We ran hybrid DFT (HSE06) on Sb2Se2S (Pnma) and found that its computed electronic band gap is 1.58 eV. Experimentally, Sb2Se2S (alloy, Pnma) has a band gap of 1.25 eV (nanostructure, optical absorption).